## Pt4ZnCuAl2 in Cmmm
HSEsol results
DOS near EF (about ±0.2 eV): 0.177 states/eV per atom
arithmetic mean of the Voigt and Reuss shear moduli: 91.23 GPa
E_Hill: 240.6 GPa
ν_VRH: 0.319
longitudinal wave velocity of the polycrystalline aggregate: 4.844 km/s
shear sound speed (polycrystalline): 2.498 km/s

## MgTe in P42/mnm, #136
PET-OMAD-S (machine-learned potential) results
volume per atom: 34.8 Å³ per atom
expt.: MgTe (P63mc): volume = 33.00 Å³/atom (diffraction)

## CsNbCl6 in R-3, #148, at a pressure of 4 GPa
PET-MAD-S 1.6 (machine-learned potential) results
remark: without LO-TO splitting
highest optical phonon frequency at Γ: 377 cm-1

## Be3ZnSeTe3 in Pm, -2% biaxial strain in the (100) plane
HSE06 results
remark: without LO-TO splitting
highest optical phonon frequency at Γ: 544 cm-1

## CsRb2BiF6 in R3
r²SCAN+rVV10 results
volume per atom: 22.3 Å³ per atom

## PdNi8 in I4/mmm, #139
EAM (force field) results
elastic stiffness constant C44: 110.2 GPa
ν_VRH: 0.310
longitudinal wave velocity of the polycrystalline aggregate: 5.429 km/s
shear sound speed (polycrystalline): 2.847 km/s
elastic-constant Debye temperature TD: 421.4 K

## thortveitite-type Sc2Ge2O7 in C2/m, #12
r²SCAN+D3(BJ) results
E_f: -2.80 eV atom⁻¹

## NiRhCu8 in P2/m
HSE06 results
E_f: 0.02 eV atom⁻¹

## Sc3SiSe2 in Immm, #71
r2SCAN results
volume per atom: 20.5 Å³ per atom

## GaAlPSb in Pmm2, #25, (010) in-plane biaxial strain of +1%
MS0 results
strain energy per atom: 3.278 meV per atom
⟨σ∥⟩ (tension positive): 1.589 GPa

## Sr2CrNbO6 in C2/m, #12
HSE06 results
remark: not the ground state
computed electronic band gap: 3.30 eV
expt.: Sr2CrNbO6 (Fm-3m): band gap = 2.36 eV (diffuse reflectance)

## Al3CuNi2 in Imma, #74
SevenNet-0 (machine-learned potential) results
arithmetic mean of the Voigt and Reuss shear moduli: 40.12 GPa
E_Hill: 107.9 GPa
highest Γ-point phonon frequency of the simulation cell: 350.2 cm-1
ΔE_mix vs. P6/mmm AlCu and P6/mmm AlNi: -5.947 meV per atom
ν_VRH: 0.345
longitudinal wave velocity of the polycrystalline aggregate: 5.829 km/s

## BrF5 in Cmc21, #36
HSE06+D3(BJ) results
softest optical mode frequency at q = 0 (negative if unstable): -26.19 cm-1

## Pt2CdGa in P4/mmm, #123
LDA results
E_f: -0.50 eV atom⁻¹

## GaNbO4 in I-4, #82
PET-OMAD-S (machine-learned potential) results
volume per atom: 25.0 Å³ per atom
expt.: GaNbO4 (C2): volume = 12.59 Å³/atom (diffraction)

## BaCdGe in P63/mmc, #194
r2SCAN results
DOS near EF (about ±0.2 eV): 0.127 states/eV per atom

## ZrAgZn2 in P4/mmm, #123
PBEsol results
remark: doubtful
mean magnitude of the group velocity on the Fermi surface: 3.436 10⁵ m/s

## BaPdPO6 in P312, #149
PBEsol results
bulk modulus B: 115 GPa

## Cu4Si in Im-3m, #229
HSE06 results
remark: without LO-TO splitting
highest optical phonon frequency at Γ: 390 cm-1

## CsCl-type RuSi in Pm-3m, #221
r²SCAN-L results
volume per atom: 12.6 Å³ per atom

## Cs2InBr5 in P4/mmm, #123
DD-r²SCANH+SOC results
computed electronic band gap: 4.75 eV

## Au2Tl2I3Br5 in P1, #1, +3% biaxial (001) strain at constant perpendicular cell length
r²SCAN+rVV10 results
average nearest-neighbour interatomic distance: 2.668 Å
minimum first-shell distance around Tl: 3.407 Å
maximum first-shell Tl–neighbour separation r_max: 4.325 Å

## Cs4CuAu2Ag in Pmm2
r2SCAN results
volume per atom: 40.9 Å³ per atom

## β-Ga2O3 in C2/m, #12, (010) in-plane biaxial strain of -1.5%
r2SCAN results
strain energy per atom: 5.616 meV per atom
⟨σ∥⟩ (tension positive): -5.586 GPa